DFT results

With r2SCAN, we obtain for D019 trititanium aluminide (+0.5% uniaxial strain parallel to [0001]) a unit-cell edge length a of 5.745 angstrom, a c of 4.649 angstrom, a density of 4.264 g cm⁻³, a mean NN distance of 2.816 angstrom, a shortest bond length from Ti to its first coordination sphere of 2.810 angstrom and a longest Ti–neighbour distance in the first coordination sphere of 2.934 angstrom. Experiment gives unstrained Ti3Al (DO19, P63/mmc) a = 5.77, c = 4.64 Å. Experiment gives unstrained Ti3Al (P63/mmc) a density of 4.2 g/cm³.
Calculations on TiSnPt2S8 [C2/m] with PBE yield a unit-cell edge length a of 11.87 angstrom, a cell parameter along the b axis of 7.211 angstrom, a c of 7.235 angstrom, a density of 5.211 g cm⁻³, a mean NN distance of 2.428 angstrom and a β angle of the conventional unit cell of 123.2 °.
Calculations on HgGeSe₂ [Pmn2₁, orthorhombic] (-2.4% (001) biaxial strain) with PBEsol yield a unit-cell edge length a of 3.822 angstrom, a cell parameter along the b axis of 4.451 angstrom, a c of 10.72 angstrom, a density of 7.854 g cm⁻³, a mean NN distance of 2.524 angstrom and a shortest bond length from Se to its first coordination sphere of 2.469 angstrom.
Calculations on In₅Ag₄Au₃ [P3m1, trigonal] (+0.5% (0001) biaxial strain) with PBE+D3(BJ) yield a unit-cell edge length a of 3.102 angstrom, a c of 29.30 angstrom, a density of 10.86 g cm⁻³, a mean NN distance of 2.927 angstrom, a shortest bond length from Ag to its first coordination sphere of 2.832 angstrom and a longest Ag–neighbour distance in the first coordination sphere of 3.102 angstrom.
With PBEsol, we obtain for β-copper(II) pyrophosphate [C2/m, monoclinic] (at a pressure of 3 GPa) a unit-cell edge length a of 6.820 angstrom, a cell parameter along the b axis of 8.079 angstrom, a c of 4.517 angstrom, a density of 4.253 g cm⁻³, a mean NN distance of 1.600 angstrom and a shortest bond length from O to its first coordination sphere of 1.519 angstrom. In experiments on Cu2P2O7 (C2/c) at ambient pressure, the density is 4.15 g/cm³.
Calculations on Zn2Sn2P3As [C2] with PBEsol yield a unit-cell edge length a of 12.72 angstrom, a cell parameter along the b axis of 5.667 angstrom, a c of 5.681 angstrom, a density of 4.856 g cm⁻³, a mean NN distance of 2.410 angstrom and a β angle of the conventional unit cell of 116.5 °.
With r2SCAN, we obtain for In4SiO8 [C2/m] (at 1.5 GPa) a unit-cell edge length a of 13.01 angstrom, a cell parameter along the b axis of 3.170 angstrom, a c of 10.05 angstrom, a density of 6.183 g cm⁻³, a mean NN distance of 1.961 angstrom and a shortest bond length from Si to its first coordination sphere of 1.692 angstrom.
With PBEsol, we obtain for PtCoGeSi [Pm] (+3% biaxial strain in the (100) plane) a unit-cell edge length a of 5.208 angstrom, a cell parameter along the b axis of 3.533 angstrom, a c of 6.190 angstrom, a density of 10.35 g cm⁻³, a mean NN distance of 2.350 angstrom and a shortest bond length from Si to its first coordination sphere of 2.289 angstrom.
With PBEsol, we obtain for AlGaPAs [Pmc21] (at 1.5 GPa) a unit-cell edge length a of 3.898 angstrom, a cell parameter along the b axis of 6.747 angstrom, a c of 6.420 angstrom, a density of 3.985 g cm⁻³, a mean NN distance of 2.372 angstrom and a shortest bond length from As to its first coordination sphere of 2.424 angstrom.
With PBE+U, we obtain for CrInAg₂F₇ [Imma, orthorhombic] a unit-cell edge length a of 7.611 angstrom, a cell parameter along the b axis of 11.16 angstrom and a c of 8.104 angstrom.
Calculations on Ti₃HfSi₄ [Pmmm, orthorhombic] with PBE yield a unit-cell edge length a of 3.710 angstrom, a cell parameter along the b axis of 4.328 angstrom, a c of 7.652 angstrom, a density of 5.872 g cm⁻³, a mean NN distance of 2.645 angstrom and a shortest bond length from Hf to its first coordination sphere of 2.715 angstrom.
With r2SCAN, we obtain for Al₃Cu₄Ag₃ [P3m1, trigonal] a unit-cell edge length a of 2.801 angstrom, a c of 21.21 angstrom, a density of 7.591 g cm⁻³, a mean NN distance of 2.617 angstrom, a shortest bond length from Ag to its first coordination sphere of 2.732 angstrom and a longest Ag–neighbour distance in the first coordination sphere of 2.807 angstrom.
With PBE, we obtain for NiCu2Zn [P4/mmm] (+1.6% uniaxial strain along [110]) a unit-cell edge length a of 3.637 angstrom, a c of 3.670 angstrom, a density of 8.594 g cm⁻³, a mean NN distance of 2.552 angstrom, a shortest bond length from Cu to its first coordination sphere of 2.552 angstrom and a longest Cu–neighbour distance in the first coordination sphere of 2.591 angstrom. As measured, unstrained NiCu2Zn (P4/mmm) has a = 3.635, c = 3.635 Å.
Calculations on PtSr₄O₆ [R3̄c, rhombohedral] (+2% uniaxial strain parallel to [11̄00]) with PBEsol yield a unit-cell edge length a of 9.825 angstrom, a c of 11.82 angstrom, a density of 6.561 g cm⁻³, a mean NN distance of 2.237 angstrom, a shortest bond length from Sr to its first coordination sphere of 2.447 angstrom and a longest Sr–neighbour distance in the first coordination sphere of 2.826 angstrom. Experiment gives unstrained PtSr4O6 (K4CdCl6 type, R-3c) a = 9.74, c = 11.9 Å (X-ray diffraction).
Calculations on Rb2Ag4Mn2O5 [P21/c] with PBE+U yield a unit-cell edge length a of 8.220 angstrom, a cell parameter along the b axis of 6.174 angstrom, a c of 12.07 angstrom and a β angle of the conventional unit cell of 131.4 °.
Calculations on Rb2KMnF7 [P4/mbm] with PBE+U yield a unit-cell edge length a of 8.144 angstrom and a c of 5.959 angstrom.
Calculations on zinc-blende InSb [F-43m] with PBE yield a unit-cell edge length a of 6.636 angstrom, a density of 5.377 g cm⁻³, a mean NN distance of 2.873 angstrom, a shortest bond length from In to its first coordination sphere of 2.873 angstrom and a longest In–neighbour distance in the first coordination sphere of 2.873 angstrom. In the lab, it shows a = 6.479 Å (cubic) and a density of 5.7751 g/cm³ (zincblende, 300 K).
With PBEsol, we obtain for WO3 [P4/nmm] (-1.5% biaxial strain in the (001) plane) a unit-cell edge length a of 5.257 angstrom, a c of 3.970 angstrom, a density of 7.016 g cm⁻³, a mean NN distance of 1.821 angstrom, a shortest bond length from O to its first coordination sphere of 1.760 angstrom and a longest O–neighbour distance in the first coordination sphere of 1.882 angstrom. Experimentally, unstrained WO3 (monoclinic, P21/c) has a density of 7.2 g/cm³. Experimentally, unstrained WO3 (tetragonal, P4/nmm) has a = 5.25, c = 3.915 Å (above 700 °C).
With r2SCAN, we obtain for trimolybdenum phosphide [I4̄2m, tetragonal] a unit-cell edge length a of 9.804 angstrom, a c of 4.822 angstrom, a density of 9.137 g cm⁻³ and a mean NN distance of 2.467 angstrom. As measured, it has a = 9.794, c = 4.827 Å (α-V3S type) and a density of 9.07 g/cm³ (α-V3S type, 298 K).
With PBEsol, we obtain for Sn₂Mn₃V₃ [Amm2, orthorhombic] a unit-cell edge length a of 4.354 angstrom, a cell parameter along the b axis of 5.530 angstrom, a c of 9.412 angstrom, a density of 8.135 g cm⁻³, a mean NN distance of 2.430 angstrom and a shortest bond length from Mn to its first coordination sphere of 2.320 angstrom.
With PBE, we obtain for CdLa₂Se₄ [I4̄2d, tetragonal] a unit-cell edge length a of 8.946 angstrom, a c of 9.411 angstrom, a density of 6.227 g cm⁻³ and a mean NN distance of 2.875 angstrom. In experiments on CdLa2Se4 (Th3P4 type, I-43d), the density is 6.58 g/cm³ (calculated from lattice parameter, X-ray).
Calculations on PdCo₃Si₄ [R3, rhombohedral] (at a pressure of 4 GPa) with PBEsol yield a unit-cell edge length a of 6.287 angstrom, a c of 7.832 angstrom, a density of 7.350 g cm⁻³, a mean NN distance of 2.321 angstrom, a shortest bond length from Co to its first coordination sphere of 2.309 angstrom and a longest Co–neighbour distance in the first coordination sphere of 2.775 angstrom.
Calculations on Sn₂TiSe₆ [R3̄, rhombohedral] (-1.5% (0001) biaxial strain) with PBE+D3(BJ) yield a unit-cell edge length a of 6.477 angstrom, a c of 17.57 angstrom, a density of 5.923 g cm⁻³, a mean NN distance of 2.609 angstrom, a shortest bond length from Sn to its first coordination sphere of 2.712 angstrom and a longest Sn–neighbour distance in the first coordination sphere of 2.713 angstrom.
With PBE, we obtain for TiHfSi₂ [Pmc2₁, orthorhombic] a unit-cell edge length a of 3.719 angstrom, a cell parameter along the b axis of 5.142 angstrom, a c of 6.749 angstrom, a density of 7.270 g cm⁻³, a mean NN distance of 2.538 angstrom and a shortest bond length from Ti to its first coordination sphere of 2.653 angstrom.